Calculations on Ag2CdI4 [I-42m] (-1.2% biaxial strain in the (100) plane) with PET-OMat-S (machine-learned potential) yield a V/N of 40.1 A^3/atom.
Calculations on Ba6MgZnO8 [R32] with DFT-r2SCAN yield a V/N of 18.8 A^3/atom.
With DFT (LDA), we obtain for Cs2SeI4 [I4/mmm] (-3% biaxial strain in the (001) plane) a V/N of 44.0 A^3/atom.
Calculations on AlAs$_{2}$Ga [P3m1] (+0.5% biaxial strain in the (0001) plane) with optPBE-vdW yield a V/N of 24.1 A^3/atom.
Calculations on AlGa$_{2}$Sb$_{4}$Sc [C2/m] with DFT-r2SCAN yield a V/N of 24.4 A^3/atom.
Calculations on Ag$_{2}$LiNbS$_{2}$Se$_{2}$ [P2] with LAK yield a V/N of 30.1 A^3/atom.
Calculations on HfSi$_{4}$Ti [C2/m] with DFT-r2SCAN yield a V/N of 15.0 A^3/atom.
With optB88-vdW, we obtain for KLiS$_{2}$Sn [C2/m] a V/N of 26.8 A^3/atom.
Calculations on Ag5H4F [R-3m] with DFT-r2SCAN yield a V/N of 11.2 A^3/atom.
With HISS, we obtain for HfIrRuSi$_{2}$ [I-4m2] a V/N of 15.1 A^3/atom.
Calculations on S$_{2}$SnTe$_{2}$W [P-6m2] with rVV10 yield a V/N of 24.8 A^3/atom.
With DFT-PBEsol, we obtain for Ag$_{2}$BaGeSSe$_{3}$ [P1] (-1% uniaxial strain along [100]) a V/N of 25.0 A^3/atom.
With r2SCAN+D3(BJ), we obtain for CaF$_{8}$Y$_{2}$ [C2/m] a V/N of 15.2 A^3/atom.
With HSE12s, we obtain for Zn3Al [R-3m] a V/N of 15.7 A^3/atom.
With DFT-HSE06, we obtain for Ti3VSi4 [Pmmm] a V/N of 13.9 A^3/atom.
With DFT (LDA), we obtain for Ge$_{2}$LaTiZn [I-4m2] a V/N of 19.2 A^3/atom.
With DFT-PBEsol, we obtain for GaAsO4 [Cmmm] a V/N of 9.7 A^3/atom. In experiments on GaAsO4 (P3121), the volume is 13.63 Å³/atom (293 K, diffraction).
Calculations on As$_{2}$O$_{2}$Se [I4/mmm] with BEEF-vdW yield a V/N of 15.0 A^3/atom.
With DFT-r2SCAN, we obtain for Zr3Si [Pm-3n] a V/N of 20.1 A^3/atom.
With DFT-HSE06, we obtain for IrP$_{4}$Rh$_{3}$S$_{4}$ [R3] a V/N of 14.9 A^3/atom.
With r2SCAN+rVV10+SOC, we obtain for Ta$_{3}$Tl [P4/mmm] (at 3 GPa) a V/N of 18.3 A^3/atom.
With r2SCAN+SOC, we obtain for MoV$_{4}$ [R-3m] (at 16 GPa) a V/N of 12.8 A^3/atom.
Calculations on cassiterite (O$_{2}$Sn) (+1% biaxial strain in the (100) plane) with rigid-ion Morse (force field) yield a V/N of 12.1 A^3/atom. When unstrained O2Sn (P42/mnm) is measured, the volume is 11.92 Å³/atom (diffraction).
Calculations on Mg$_{3}$Pb$_{4}$Se$_{2}$Te$_{5}$ [R3m] with DFT-HSE06 yield a V/N of 38.3 A^3/atom.